LDA gives trigonal BiNa3 (P-3c1, trigonal) (remark: doubtful: it includes the strain energy of another functional's geometry) a ΔH_f of -0.42 eV/atom. Experiment gives BiNa3 (P63/mmc) a formation enthalpy of -180 kJ/mol (powder, experimental enthalpy quoted from thermochemical tables).
SevenNet-0 (machine-learned potential) gives monoclinic Pd2Pt4V (C2/m, monoclinic) a mean atomic volume of 15.2 A^3/atom.
r2SCAN gives the (10-10) facet of rhombohedral SnLiS2 (R-3m, rhombohedral) (t_film = 5.4 Å) (remark: doubtful) a work function of 4.90 eV.
HSE06 gives substitutional P on the S site (site 1 of 2) in monoclinic CdCu2GeS3Te (Cm, monoclinic) (1-in-12 replacement) (remark: doubtful: it includes the strain energy of another functional's geometry) a ΔE_sub of 1.57 eV.
HSE06 gives a neutral O vacancy (site 4 of 4) in KLuW2O8 (C2/c) (24-atom cell) a theoretical maximum gap around the Fermi energy of 3.380 eV and a theoretical occupied-unoccupied gap of 1.417 eV.
sX-LDA predicts that the (001) facet of tetragonal NaBH4 (P42/nmc, tetragonal) (t_film = 11.6 Å) has a CBM depth below vacuum of 1.06 eV.
r2SCAN gives hexagonal Mo2ZrN3 (P63/mcm, hexagonal) an average DOS within approximately ±0.4 eV of the Fermi level of 0.455 states/eV per atom.
rVV10 gives a freestanding sheet of triclinic SbBO3 (P-1, triclinic) (layer count 1) a cleaving energy of 0.48 J/m^2.
MACE-MPA-0 (machine-learned potential) predicts that CsPbCl2Br (P4/mbm) has a mean atomic volume of 38.2 A^3/atom.
HSE06 gives Y2ScZn (P4mm) an average DOS within approximately ±0.4 eV of the Fermi level of 0.899 states/eV per atom.
PBEsol gives the (100) facet of tetragonal SnAg2Au (I-4m2, tetragonal) (t_film = 8.6 Å) an average DOS within approximately ±0.2 eV of the Fermi level of 0.370 states/eV per atom.
HSE06 gives WSi2C3 (Imm2) (remark: doubtful: it includes the strain energy of another functional's geometry) a ΔH_f of 0.31 eV/atom.
HSE06 predicts that substitutional Br on the I site in rhombohedral CaSrPI (R3m, rhombohedral) (14.3% Br-doped) has a lattice parameter a of 4.408 Å, a c of 22.82 Å, an average distance from the dopant site to its 6 nearest neighbors of 3.426 Å and a volumetric strain based on volume per atom of -1.033 %.
r²SCAN+rVV10 predicts that substitutional Mn on the Ni site in tetragonal GaNi2Sc3 (P4/mmm, tetragonal) (1-in-8 replacement) has a ΔE_sub of 1.38 eV.
PBEsol+U gives the (100) surface of Ga2MnWO8 (Cmmm) (9.5 Å film) a magnetic moment per atom of 0.25 μB per atom.
PBEsol predicts that In substituting for Ta (site 1 of 2) in TaIr (Pmma) (1 in 12) has a ΔE_sub of 1.43 eV.
HSE06 gives the (100) facet of tetragonal MnNaRb2F6 (I4/mmm, tetragonal) (t_film = 8.8 Å) an E_surf of 0.38 J/m^2.
LDA gives a freestanding sheet of monoclinic SnTeS4 (C2/m, monoclinic) (3-layer) an ionization potential of 5.94 eV.
PET-OMat-S+D3(BJ) (machine-learned potential) gives the (0001) facet of rhombohedral Sc2Te3 (R-3c, rhombohedral) (t_film = 13.2 Å) an E_surf of 0.15 J/m^2.
SOGGA predicts that a slab model of the (010) surface of GaCuAu4 (film thickness ca. 11 Å, Miller indices {001} referred to the underlying tetragonal lattice) has a theoretical VBM–CBM gap of 0.00 eV.
PBEsol gives the (100) facet of orthorhombic CoLaO3 (Pnma, orthorhombic) (t_film = 8.0 Å) (remark: doubtful) a work function of 4.93 eV.
SOGGA gives substitutional Mn on the Fe site (site 1 of 3) in trigonal Ni3Co2Fe3 (P3m1, trigonal) (8.33% Mn-doped) (remark: doubtful) an average DOS within approximately ±0.4 eV of the Fermi level of 1.196 states/eV per atom, an electron spin polarization in an energy window around E_F of -26.31 %, a net magnetic moment of the simulation cell (spin only) of 41.4 Bohr magnetons and a largest atomic spin magnetic moment of 2.346 Bohr magnetons.
HSE12 gives a slab model of the (10-10) surface of CuPt2SrSi2 (thickness ≈ 11 Å, indices referred to the ordered cell) a work function of 4.57 eV.
PBEsol predicts that InGa3Al2N6 (Pmm2) has a ΔH_f of -0.74 eV/atom.
MACE-MPA-0 (machine-learned potential) predicts that substitutional Be on the Sn site in A15 SnNb3 (1-in-8 replacement) has a ΔE_sub of 1.14 eV.
LDA predicts that substitutional Li on the Au site in tetragonal AuRu2Y3 (P4/mmm, tetragonal) (1-in-4 replacement) has an average DOS within approximately ±0.4 eV of the Fermi level of 0.547 states/eV per atom.
r²SCAN+SOC gives the (100) facet of orthorhombic UBN (Cmcm, orthorhombic) (t_film = 3.5 Å) (remark: doubtful: it includes the strain energy of another functional's geometry) an E_surf of 2.53 J/m^2.
SevenNet-l3i5 (machine-learned potential) gives orthorhombic ZrSrBa5O8 (Immm, orthorhombic) a ΔH_f of -2.72 eV/atom.
PBEsol gives the (100) surface of YSc2Sb3 (I4/mmm) (4.2 Å film) an ionization potential of 4.42 eV.
r²SCAN+SOC predicts that a neutral C-site vacancy (next to 6 V) in rhombohedral V2Zr3C5 (R-3m, rhombohedral) (40-atom simulation cell, with respect to the elemental phases) (remark: doubtful: it includes the strain energy of another functional's geometry) has a formation energy E_f of -0.28 eV.
PBEsol predicts that tetragonal HgAg2GeSe4 (I-42m, tetragonal) has a mean atomic volume of 25.8 A^3/atom.
PET-OMat-S (machine-learned potential) gives monoclinic Al2Fe8Si (C2/m, monoclinic) a ΔH_f of -0.23 eV/atom.